First-principles data

Task: estimate the PBEsol result for ordered Si<sub>0.5</sub>Ge<sub>0.25</sub>Sn<sub>0.25</sub> (space group R3m, No. 160) (-1.5% uniaxial strain along [11-20]).
Answer: volume per atom 24 Å^3/atom

In the lab, NiAs (P63/mmc) shows a volume of 14.07 Å³/atom (diffraction).
Q: What does r2SCAN give for nickeline (NiAs) (space group P63/mmc)?
A: The volume per atom is 14 Å^3/atom.

Q: What does PET-MAD-S 1.6 (machine-learned potential) give for PtCoO2 (space group R-3m) (-0.75% biaxial strain in the (0001) plane)?
A: The volume per atom is 10 Å^3/atom.

Task: estimate the PBEsol result for TaNbP<sub>2</sub>O<sub>10</sub> (space group Pm, No. 6).
Answer: volume per atom 13 Å^3/atom

Task: estimate the PET-OMat-S (machine-learned potential) result for PdAg3Au2Sn2 (space group Pm).
Answer: volume per atom 19 Å^3/atom

In experiments on Li6NBr3 (Fm-3m), the volume is 17.59 Å³/atom (diffraction).
Q: What does CHGNet 0.3.0 (machine-learned potential) give for Li<sub>6</sub>NBr<sub>3</sub> (space group I4/m, No. 87)?
A: The volume per atom is 18 Å^3/atom.

In the lab, BN (F-43m) shows a volume of 5.91 Å³/atom (diffraction).
Task: estimate the LDA result for r-boron nitride.
Answer: volume per atom 8 Å^3/atom

Task: estimate the PET-MAD-S 1.6 (machine-learned potential) result for As<sub>3</sub>Se<sub>2</sub>S (space group P-3m1, No. 164).
Answer: volume per atom 21 Å^3/atom

Task: estimate the EAM (force field) result for Fe<sub>7</sub>Ni (space group C2/m, No. 12).
Answer: volume per atom 11 Å^3/atom

Q: What does PBE give for GaSc<sub>3</sub>AlN<sub>5</sub> (space group R3m, No. 160)?
A: The volume per atom is 11 Å^3/atom.

In the lab, unstrained NaLiV2O6 (C2/c) shows a volume of 13.27 Å³/atom (diffraction).
Q: What does PET-OMat-S (machine-learned potential) give for NaLiV<sub>2</sub>O<sub>6</sub> (space group C2/c, No. 15) (-2% biaxial strain in the (001) plane)?
A: The volume per atom is 14 Å^3/atom.

Task: estimate the PBEsol result for ordered Si<sub>0.5</sub>Ge<sub>0.5</sub> (space group Imm2, No. 44).
Answer: volume per atom 21 Å^3/atom